Calculated properties

r2SCAN+U predicts that Ni2Ge3O8 [C2/m] has a mean free path at which the normalized cumulative κ<sub>ph</sub> reaches 0.5 at 300 K in r²SCAN+U BTE calculations of 102.5 nm and a r2SCAN+U BTE 4ph share of heat-carrying phonon scattering at T = 300 K of 3.0 %.
r²SCAN gives Li₂MgSiTe₄ [I-4] a magnetization M of 0.00 μB/atom.
r2SCAN, harmonic gives CsNaSnF<sub>6</sub> [Pbcn] a single-axis r.m.s. atomic displacement √⟨u²⟩ of Sn at T = 298 K (r2SCAN meta-GGA) of 0.111 Å.
DD-RSH-CAM with spin-orbit coupling predicts that Cs<sub>2</sub>GeICl<sub>3</sub> [Pnma] has a theoretical bandgap energy of 4.18 eV.
G0W0 from r2SCAN predicts that yttrium tetraboride [P4/mbm] has a G0W0 quasiparticle lifetime of electrons 2 eV above the Fermi level of 11.8 fs, a G0W0 electron inelastic scattering length at 2 eV of 10.0 nm, a G0W0 electron inelastic scattering length at 5 eV of 1.2 nm, a quasihole lifetime at 2 eV from one-shot GW of 17.0 fs and a hot-hole inelastic mean free path λ<sub>h</sub> at 2 eV from one-shot GW of 5.6 nm.
r2SCAN+U gives cesium metatitanate [Cmce] a formation energy per atom of -2.61 eV per atom.
Measurements on GaPO4 (P3121) find a band gap of 7.1 eV. DD-r2SCANH with spin-orbit coupling predicts that gallium orthophosphate [I-4] has a theoretical bandgap energy of 9.59 eV.
r2SCAN+rVV10 predicts that CoTaO₄ (cobalt tantalum oxide) [P2₁/c] has a compression modulus of 236 GPa.
GGA-PBEsol gives NaNiGa<sub>2</sub>Al<sub>4</sub> [P4/mmm] a compression modulus of 75 GPa.
r2SCAN+rVV10 gives TlGaAlI<sub>3</sub> [P2<sub>1</sub>/m] a magnetization M of 0.00 μB/atom.
HSE predicts that Ga<sub>2</sub>Si<sub>2</sub>O<sub>7</sub> [P2<sub>1</sub>/c] has a theoretical bandgap energy of 5.81 eV.
r2SCAN+U predicts that Bi<sub>2</sub>CoPdO<sub>5</sub> [P2/m] has a crystal density of 8.68 g/cm^3 and an energy relative to competing phases of 121 meV atom⁻¹.
r²SCAN predicts that ScGa3S6 [P31] has a magnetization M of 0.00 μB/atom.
r2SCAN+U gives RbCrTiV2O8 [Cm] (temperature: 300) a r2SCAN+U BTE 4ph share of heat-carrying phonon scattering at T = 300 K of 8.3 % and a mean free path at which the normalized cumulative κ<sub>ph</sub> reaches 0.5 at 300 K in r²SCAN+U BTE calculations of 41.8 nm.
a learned potential, quasi-harmonic to first order, on a structure that the potential relaxed and DFT didn't predicts that Ba2SrCr2MoO9 [P63/mmc] has an orientationally averaged coefficient of linear thermal expansion α at 300 K from a machine-learned interatomic potential of 9.7 ppm/K, an average coefficient of linear thermal expansion between 300 and 1000 K from a machine-learned interatomic potential of 11.0 ppm/K, a MLIP-predicted mode-averaged Gruneisen parameter at T = 300 K of 1.63, a thermal pressure coefficient at 300 K from a machine-learning potential of 4.19 MPa/K, a MLIP-predicted coefficient of thermal expansion α<sub>a</sub> at 300 K of 10.3 ppm/K and a linear thermal expansivity parallel to b at T = 300 K (machine-learned force field) of 10.3 ppm/K.
PBEsol, with HSE06's band energies gives MgBe<sub>3</sub>Te<sub>4</sub> [Pmn2<sub>1</sub>] (carriers: holes) a μ<sub>h</sub> (best axis, full matrix elements) of 360 cm² V⁻¹ s⁻¹, a μ(m*<sub>DOS</sub>/m<sub>0</sub>)^(3/2) for holes of 80 cm² V⁻¹ s⁻¹, a hole transport lifetime τ<sub>tr</sub> of 72 fs, a magnitude of the Seebeck coefficient at a hole concentration of 10¹⁸ cm⁻³ in that model of 350 uV/K, a relative contribution of acoustic modes to the resistivity of holes, to the nearest 5% of 5 % and a hole density-of-states effective mass (HSE06 bands) of 0.45 m_0.